Calculated properties

## ordered Li3As0.5Sb0.5 [P-6m2]
r²SCAN results
conduction-band effective mass: 0.30 m0

## Pb4Ni3Pt2 [P3m1], P = 6 GPa
HSEsol results
average volume per atom: 17.5 Å³/atom

## Sn3TiS6Se2 [C2], P = 1.5 GPa
PET-OMat-S (machine-learned potential) results
average volume per atom: 23.4 Å³/atom

## IrSc3O6 [R-3], -0.5% (0001) biaxial strain
SevenNet-l3i5 (machine-learned potential) results
average volume per atom: 12.1 Å³/atom

## VCoGe [Pnma], -2.4% biaxial strain in the (001) plane
MS2 results
remark: doubtful: the average over energy may be far from the value at the Fermi level itself, and can even change the other way
average DOS within approximately ±0.4 eV of the Fermi level: 0.706 states/eV per atom

## In3Ga3PSb5 [Pmm2]
HSE06 results
calculated Eg: 0.00 eV

## La4SeS3O4 [Cm]
PBEsol results
calculated Eg: 1.01 eV

## Mo3VS7Se [Cm], uniaxial [001] strain of -2%
GFN1-xTB (tight binding) results
average DOS within approximately ±0.4 eV of the Fermi level: 0.553 states/eV per atom

## RuPrNaH6 [P4/nmm]
HSEsol results
magnetization M: 0.22 μ_B/atom

## Zn4HgSeTe4 [Cm], P = 3 GPa
CAM-B3LYP results
calculated Eg: 4.38 eV

## NaBrF2 [R-3m], -3.6% (0001) biaxial strain, out-of-plane dimension fixed
DD-RSH-CAM results
strong-absorption onset (α = 10 μm⁻¹): 9.335 eV
589 nm reflectivity: 4.158 %
n at 589 nm: 1.512
k (589 nm): 0.000
n at 193 nm: 1.639
k (193 nm): 0.002

## V2SnBaO8 [P-3m1]
PBEsol results
elastic modulus C33: 97.66 GPa
elastic modulus C44: 21.39 GPa
isotropic Poisson ratio (VRH): 0.339
polycrystalline P-wave velocity: 5.062 km/s
speed of sound (shear waves, polycrystal): 2.498 km/s
Debye temperature from elastic constants: 329.7 K

## CuNiLa2 [Amm2]
PBEsol results
average DOS within approximately ±0.2 eV of the Fermi level: 0.996 states/eV per atom
mean Fermi speed: 2.957 10⁵ m/s
relative energy E_rel (reference: P21/m structure): 6.22 meV per atom

## CuAu-type copper indium disulfide, +0.8% (001) biaxial strain
PBEsol results
average volume per atom: 20.9 Å³/atom
measured: unstrained CuInS2 (I-42d): volume = 21.04 Å³/atom (diffraction)

## Ta5VRhNi [P1], P1 order with 50% unlike pairs
PET-OMat-S (machine-learned potential) results
energy per atom referenced to the Pmm2 atomic arrangement: -4.617 meV per atom

## Al2Ga3P4As [R3m]
PBEsol results
conduction-band effective mass: 0.35 m0

## wurtzite indium monoantimonide [P63mc], uniaxial [0001] strain of -2.4%
MS-PBEl results
E_strained − E_unstrained: 3.796 meV per atom
uniaxial tensile stress (negative in compression): -1.434 GPa

## ZrTi2PbO6 [Fm-3m], P = 8 GPa
PBEsol results
remark: doubtful
average DOS within approximately ±0.2 eV of the Fermi level: 0.401 states/eV per atom
highest spin moment of any atom: 0.728 Bohr magnetons

## Bi4Sc5Se [Immm]
SevenNet-l3i5 (machine-learned potential) results
average volume per atom: 25.7 Å³/atom

## Ni3Mg2Si Laves phase
r²SCAN results
average volume per atom: 12.9 Å³/atom

## Co4Ni4Si3Ge [Pm], constrained to the Pt4Co4Si3Ge lattice
PBEsol results
average DOS within approximately ±0.4 eV of the Fermi level: 0.890 states/eV per atom
spin polarization near EF: -31.21 %
highest spin moment of any atom: 0.744 Bohr magnetons

## PbLi4P2 [R-3m]
MACE-MPA-0 (machine-learned potential) results
remark: without LO-TO splitting
ω_max(Γ): 379 cm⁻¹

## CaPdNi [Imma]
PBEsol results
remark: without LO-TO splitting
ω_max(Γ): 257 cm⁻¹

## Re2Ba6N6O [R-3], +1.6% (0001) biaxial strain, out-of-plane dimension fixed
r²SCAN results
magnetization M: 0.04 μ_B/atom

## HfTiGe2O8 [I-4], +1.6% biaxial strain in the (001) plane
rSCAN results
average volume per atom: 10.1 Å³/atom

## La6CuPdAl6Si4 [P-62m]
PBEsol results
average DOS within approximately ±0.4 eV of the Fermi level: 0.502 states/eV per atom

## C14H10N4S4 [C2/m], uniaxial [001] strain of -3.6%
rVV10 results
calculated Eg: 0.00 eV

## CaInF6 [Fm-3m]
PET-MAD-S 1.6 (machine-learned potential) results
B0: 56 GPa

## CuAuNi2N [P4/mmm]
PBEsol results
average DOS within approximately ±0.4 eV of the Fermi level: 0.588 states/eV per atom

## TaLaSr2O6 [R-3], constrained to the Ca2LaTaO6 lattice
DD-r²SCANH results
calculated Eg: 6.28 eV

## Cd3BeS4 [I-42m], +2% uniaxial deformation along [110], cell otherwise fixed
AM05 results
hole conductivity effective mass (directional harmonic mean): 0.393 m0

## NiOF3 [C2/m], uniaxial [010] strain of -0.8%
HSE06 results
remark: doubtful: the run may have ended in a false, metastable or unconverged electronic or spin state
highest spin moment of any atom: 1.174 Bohr magnetons